ZrV₆Pb₂O₁₈ [P1] by PBE+U -> formation energy -2.33 eV/atom
Sc₃InN₄ [R3̄m] by DFT (PBEsol) -> formation energy -1.51 eV/atom
NbMo₃N₄ [P3̄m1] by PET-MAD-S 1.6 (machine-learned potential) -> formation energy -0.67 eV/atom
β-Si₃N₄ by MS2 (remark: doubtful: it includes the strain energy of another functional's geometry) -> formation energy -1.07 eV/atom [measured: formation enthalpy -828 kJ/mol (powder, 298.15 K, fluorine combustion calorimetry)]
Zn7S4Se3 [R3m], R3m order with 43% unlike pairs by SevenNet-0+D3(BJ) (machine-learned potential) -> formation energy -0.78 eV/atom
La₂Pd₃IrGe₄ [P4mm] by PET-MAD-S 1.6 (machine-learned potential) -> formation energy -0.90 eV/atom
CaMnTe2 [C2/m] by SevenNet-l3i5 (machine-learned potential) -> formation energy -0.82 eV/atom
Ga₃AlN₂Sb₂ [Cmm2] by DFT (LDA) (remark: doubtful: it includes the strain energy of another functional's geometry) -> formation energy -0.14 eV/atom
Nb₇V [P2/m] by PET-OMAD-S (machine-learned potential) -> formation energy 0.03 eV/atom
Cs₄RbF₅ [C2/m] by DFT (PBEsol) -> formation energy -2.95 eV/atom
K₂CuCl₄ [P4/mmm] by r2SCAN+rVV10 (remark: not the ground state) -> formation energy -1.65 eV/atom [measured: K2CuCl4 (phase not stated): formation enthalpy -1104 kJ/mol (single crystal, 298.15 K)]
ScAuTi₂O₆ [I4̄2m] by DFT (r2SCAN) -> formation energy -2.69 eV/atom
RuFeCoSi [F4̄3m] by DFT (LDA) -> formation energy -0.33 eV/atom
InTaC₂ [P6₃mc] by DFT (PBE) -> formation energy 0.46 eV/atom
NaCrNbS4 [P2/m] by PET-OMat-S (machine-learned potential) -> formation energy -0.95 eV/atom
CoCuAl2 [P4/mmm] by DFT (PBE) -> formation energy -0.39 eV/atom
ScAl₃N₄ [P3m1] by PET-MAD-S 1.6 (machine-learned potential) -> formation energy -1.65 eV/atom
HgZnTe₂ [P4̄m2] by DFT (PBEsol) -> formation energy -0.28 eV/atom
Sc₂YN₃ [P3̄m1] by DFT (PBE) -> formation energy -1.81 eV/atom
AuIn [Cm] by DFT (PBE) (remark: doubtful: it includes the strain energy of another functional's geometry) -> formation energy -0.07 eV/atom [measured: AuIn (phase not stated): formation enthalpy -10.8 kcal/mol (298.15 K)]
CsKWF₆ [P4/nmm] by DFT (LDA) -> formation energy -2.74 eV/atom
Zn₂SnGeO₆ [R3] by MACE-MPA-0+D3(BJ) (machine-learned potential) -> formation energy -1.73 eV/atom
WAlB₃ [Cm] by DFT (PBE) (remark: doubtful: it includes the strain energy of another functional's geometry) -> formation energy 0.00 eV/atom
Hf₃Zr₂N₅ [R3̄m] by PET-MAD-S 1.6 (machine-learned potential) -> formation energy -1.94 eV/atom
In3Ga3Al2P8 [P3m1] by PET-OMat-S (machine-learned potential) -> formation energy -0.37 eV/atom
InGa2N2Sb [P3m1] by DFT (PBEsol) -> formation energy -0.26 eV/atom
Li7Mg [P-6m2] by MACE-MPA-0 (machine-learned potential) -> formation energy -0.01 eV/atom
β-RuP4 [P-1] by PET-OMAD-S (machine-learned potential) -> formation energy -0.52 eV/atom
Ag₃CdNiSe₄ [P4̄3m] by PET-OMat-S (machine-learned potential) -> formation energy -0.06 eV/atom
PrRu₃C₂ [P6/mmm] by DFT (PBE) -> formation energy -0.12 eV/atom
TaNbN₂ [Pc] by WC (remark: doubtful: it includes the strain energy of another functional's geometry) -> formation energy -1.51 eV/atom
MnCo₃ [Pm3̄m] by DFT (PBEsol) -> formation energy 0.02 eV/atom